formula & space group & theory & result & experiment \\
\hline
C1 Na4 O4 & I$\bar{4}$2m, tetragonal & DFT-HSE06 & theoretical least direct gap 4.87 eV; density 2.67 g/cm³; energy above competing phases 257 meV/atom & - \\
Bi1 Ge2 Mg3 Pt3 & I$\bar{4}$m2, tetragonal & DFT-r2SCAN & share of sunlight that a flat surface absorbs 31 %; plasmonic quality −ε1/ε2 at 633 nm 1.72; reflectance at 633 nm 76 %; transmittance of daylight through a film 10 nm thick 58 % & - \\
In1 Li1 N2 Sr1 & P2/m, monoclinic & DFT-r2SCAN & magnetic moment 0.00 μB per atom & - \\
Cd3 Y1 & Fm$\bar{3}$m, cubic & DFT-r2SCAN & phonon-limited resistivity at 300 K along the best direction in r2SCAN 14.44 μΩ cm; ratio of the highest to the lowest resistivity by direction in r2SCAN 1; phonon-limited resistivity at 77 K by Ziman's formula in r2SCAN 3.11 μΩ cm; rise of the phonon-limited resistivity with temperature at 300 K in r2SCAN 0.34 % per K; Drude lifetime of the electrons at 300 K in r2SCAN 11.6 fs; plasma energy in r2SCAN 5.40 eV & - \\
ThOSe & P4/nmm & DFT-HSE06 & magnetic moment 0.00 μB per atom & - \\
F6 Hg3 Sn1 & P2$_1$/c, monoclinic & DFT-r2SCAN & density 6.92 g/cm³; energy above competing phases 22 meV/atom; cohesive energy 2.91 eV/atom & - \\
Ru3B5 & P-6m2 & DFT-r2SCAN & volume 9.2 Å³ per atom & - \\
Au5 Ca3 & P$\bar{6}$2m, hexagonal & DFT-PBEsol & volume 22.2 Å³ per atom & - \\
Ca2 N2 Sr1 & P$\bar{3}$m1, trigonal & a fit to the RPA's screening (on r²SCAN's bands) & inverse range of the screening 1.30 Å⁻¹ & - \\
Ga5 Ge1 Na1 & P4/nmm, tetragonal & r²SCAN+rVV10 & highest plasma frequency of any direction 7.67 eV; difference between the highest and the lowest plasma frequency 5.61 eV & - \\
Mo1 Tc1 Ti2 & Fm$\bar{3}$m, cubic & DFT-PBEsol & phonon-limited resistivity at 300 K along the best direction 15.10 μΩ cm; ratio of the highest to the lowest resistivity by direction 1.00; phonon-limited resistivity at 77 K by Ziman's formula 2.08 μΩ cm; rise of the phonon-limited resistivity with temperature at 300 K 0.37 % per K; Drude lifetime of the electrons at 300 K 5.2 fs; plasma energy in PBEsol 7.92 eV & - \\
Ir3 Se8 & R$\bar{3}$, rhombohedral & DFT-r2SCAN & chroma C* 2; lightness L* 73; redness a* -2; yellowness b* 0.00; share of sunlight that a flat surface absorbs 59 %; transmittance of daylight through a film 200 nm thick 0.0 % & - \\
beta-BaCu$_2$S$_2$ & - & DFT-r2SCAN & density 5.71 g/cm³; energy above competing phases 12 meV/atom; cohesive energy 4.26 eV/atom & - \\
O3-NaCrO$_2$ & R$\bar{3}$m, rhombohedral & r²SCAN+U & density 4.37 g/cm³; energy above competing phases -164 meV/atom & - \\
Cu6 Se8 Sn1 W1 & F$\bar{4}$3m, cubic & DFT-r2SCAN & density 6.07 g/cm³; energy above competing phases -25 meV/atom; cohesive energy 3.80 eV/atom & - \\
alpha-HgCrO$_4$ & - & r²SCAN+rVV10 & magnetic moment 0.00 μB per atom & - \\
Al4 P3 Si9 & P$\bar{4}$m2, tetragonal & DFT-PBEsol & volume 20.5 Å³ per atom & - \\
RuIrBe2 & Fm-3m & DFT-r2SCAN & share of sunlight that a flat surface absorbs 14 %; plasmonic quality −ε1/ε2 at 633 nm 5.14; reflectance at 633 nm 93 %; transmittance of daylight through a film 10 nm thick 46 %; contrast of the reflectance between polarisations at 633 nm 0 points; ratio of the second-greatest to the greatest of the three principal plasma energies 1 & - \\
Be2 Mg1 Ni3 & P6/mmm, hexagonal & DFT-r2SCAN & density 5.38 g/cm³; cohesive energy 4.08 eV/atom; states at Fermi level 0.388 per eV per atom & - \\
Li2 Mo1 O3 & P$\bar{1}$, triclinic & r²SCAN+U & formation energy -2.13 eV per atom & - \\
thortveitite-type In$_2$Si$_2$O$_7$ & - & PBEsol, harmonic & lowest optical phonon at Γ (negative if imaginary) by PBEsol 107 cm⁻¹; highest phonon at Γ without the LO shift by PBEsol 1121 cm⁻¹; lowest phonon among the waves that double the cell (negative if imaginary) by PBEsol 67 cm⁻¹; most imaginary phonon (negative, or 0 if there is none) by PBEsol 0 cm⁻¹; top of the phonon spectrum by PBEsol 1182 cm⁻¹; mean phonon frequency by PBEsol 442 cm⁻¹ & highest zone-centre phonon 1175 cm⁻¹ (infrared spectroscopy) \\
O12 Rb4 Re2 W1 & C2, monoclinic & DFT-r2SCAN & formation energy -2.13 eV per atom & - \\
C1 N1 O1 Tl1 & Ima2, orthorhombic & DFT-HSE06 & theoretical band gap 3.41 eV & - \\
Ba1 Br3 I3 & Fmm2, orthorhombic & r²SCAN+rVV10 & formation energy -1.01 eV per atom & - \\
Bi2 Pd2 Sr1 & P4/nmm, tetragonal & r²SCAN+rVV10 & magnetic moment 0.00 μB per atom & - \\
Br1 I1 In2 & P4/mmm, tetragonal & DFT-HSE06 & theoretical least direct gap 1.43 eV & - \\
Ga5 O14 Sm3 Ti1 & P3, trigonal & DFT-r2SCAN & shear modulus 49 GPa; Young's modulus 132 GPa & - \\
monoclinic LuOF & - & DFT-r2SCAN & static dielectric constant 9.8 & - \\
O6 Tc1 V1 & P1, triclinic & DFT-r2SCAN & volume 13.2 Å³ per atom & - \\
Pb2 Se1 Te1 & R$\bar{3}$m, rhombohedral & DFT-r2SCAN & electronic permittivity 20.36 & - \\
C2 N2 Se2 Zn1 & I$\bar{4}$, tetragonal & r²SCAN, of the electrons alone, at long wavelengths & birefringence 0.085; refractive index 1.903 & - \\
KTl(CN)4 & I41/a & DFT-r2SCAN & magnetic moment 0.00 μB per atom & - \\